Calculated properties

| Compound | Space group | System | Method | Remark | Result | experiment |
|---|---|---|---|---|---|---|
| PbBr2 | - | sheet, +1.2% biaxial strain in its plane | BLYP | - | E_vac − E_VBM 6.72 eV | - |
| ordered In0.5Sc0.5N | P3m1 | -2% uniaxial strain along [1-100] | PBEsol | doubtful | orientationally averaged effective hole mass (harmonic average) 0.504 m_0 | - |
| K2TaF4Cl2 | P4/mmm | - | LDA | doubtful: it relaxed to a cell whose proportions differ from the given one's by over 8% | lowest optical phonon frequency at Γ (imaginary shown as negative) -46.13 cm-1 | - |
| ordered In0.25Al0.75N | P3m1 | -3.6% uniaxial strain along [0001] | PBEsol | - | calculated Eg^dir 1.656 eV | - |
| SnSi5Ge6 | Pmm2 | +0.75% uniaxial strain along [010] | PBEsol | - | strain energy per atom 0.521 meV atom⁻¹; uniaxial stress (+ tensile, − compressive) 0.995 GPa | - |
| Mo4AlSe8 | F-43m | started as F-43m | SCAN | - | calculated bandgap 0.00 eV | - |
| Au2In | P6_3/mmc | - | PW91 | doubtful: it includes the strain energy of another functional's geometry | heat of formation -0.07 eV atom⁻¹ | - |
| WSnS4 | P-6m2 | - | HSE06 | doubtful: the step to a band edge, which was taken from another method's bands, may not hold here | calculated bandgap 0.33 eV | - |
| ScAl3O6 | Cm | -0.5% biaxial strain in the (100) plane | PBE | doubtful | electron band mass 1.75 m_0 | - |
| AlInGa2O6 | P-3m1 | - | PBEsol | - | orientationally averaged effective hole mass (harmonic average) 1.626 m_0 | - |
| IrNi2Si6 | P-3m1 | - | PW91 | - | density of states N(E) averaged over approximately EF ± 0.2 eV 0.280 states/eV per atom | - |
| rutile SnO2 | - | at 5 GPa | PBEsol | - | elastic stiffness constant C33 431.9 GPa; elastic stiffness constant C44 92.77 GPa | SnO2 (P42/mnm) at ambient pressure: C33 449 GPa (single crystal, ultrasonic pulse superposition), C44 103 GPa (single crystal, ultrasonic pulse superposition) |
| ordered GaSe0.5S0.5 | - | 2D form | PBEsol | doubtful | E_vac − E_CBM 3.93 eV | - |
| W2TiRuO8 | P2/m | +2% biaxial strain in the (001) plane | PBE | - | distance from ruthenium to the furthest atom in its first coordination sphere 2.067 Å; out-of-plane strain normal to (001) -2.538 % | - |
| PdNi6AuIn4 | Pmm2 | +1.6% biaxial strain in the (001) plane | r2SCAN | - | calculated bandgap 0.00 eV | - |
| HfTa2Nb2N5 | I4mm | +0.8% biaxial strain in the (001) plane | MACE-MPA-0 (machine-learned potential) | - | average volume per atom 11.2 Å³ per atom | - |
| Sm2CoGa8 | P4/mmm | - | PBE | - | average volume per atom 18.8 Å³ per atom | - |
| PdCd3 | Pm-3m | - | PET-OMat-S (machine-learned potential) | - | elastic stiffness constant C11 78.75 GPa; elastic stiffness constant C12 80.31 GPa; elastic stiffness constant C44 31.08 GPa | - |
| EuScAl8 | C2/m | - | LDA | - | heat of formation -0.21 eV atom⁻¹ | - |
| Bi2Te3 | R-3m | -2.25% biaxial strain in the (0001) plane, other dimensions held | PBEsol | doubtful: the gap is so narrow that the bands may be inverted | electron band mass 0.07 m_0 | unstrained Bi2Te3 (tetradymite, R-3m): electron mass 0.58 m_e (density-of-states) |
| LaBiSc2O6 | P-3m1 | - | revPBE | - | calculated Eg^dir 2.294 eV | - |
| SnGeSi10 | Cm | -1.2% biaxial strain in the (001) plane | PBEsol | - | average volume per atom 20.9 Å³ per atom | - |
| MgZn2S3 | P3m1 | +1% biaxial strain in the (0001) plane | LDA | - | a 3.838 Å; c lattice constant 9.305 Å; mass density 3.515 g/cm³; mean nearest-neighbour distance 2.313 Å; distance from zinc to the closest atom in its first coordination shell 2.291 Å; distance from zinc to the furthest atom in its first coordination sphere 2.329 Å | - |
| Hf3ZrNb2N6 | P3m1 | -3% biaxial strain in the (0001) plane | PBE | - | average volume per atom 11.1 Å³ per atom | - |
| TaNbO5 | Pmc2_1 | -3% uniaxial strain along [100] | PBEsol | - | distance from oxygen to the furthest atom in its first coordination sphere 2.129 Å; average transverse strain 0.596 % | - |
| Ga2CS | R3m | - | PBE | - | electron band mass 0.33 m_0 | - |
| PbGe2C3 | P3m1 | - | PBE | - | orientationally averaged effective hole mass (harmonic average) 0.276 m_0; VRH shear modulus G 100.2 GPa; E_Hill 237.8 GPa; elastic stiffness constant C11 270.6 GPa; elastic stiffness constant C12 58.84 GPa | - |
| Au3Cu4 | Imm2 | +2% biaxial strain in the (001) plane | PBEsol | doubtful | out-of-plane strain normal to (001) -2.732 % | - |
| Pb3HfSn2S9 | Cmmm | - | r2SCAN | - | heat of formation -0.55 eV atom⁻¹ | - |
| LaNiZn2 | Cmmm | +2.4% uniaxial strain along [010] | PBEsol | - | distance from lanthanum to the furthest atom in its first coordination sphere 3.437 Å; average transverse strain -0.968 % | - |
| Co2Ni2GeSi3 | Pm | - | PET-OMat-S (machine-learned potential) | - | heat of formation -0.43 eV atom⁻¹ | - |
| B2Al3P2As3 | Imm2 | - | PET-MAD-S 1.6 (machine-learned potential) | - | average volume per atom 18.1 Å³ per atom | - |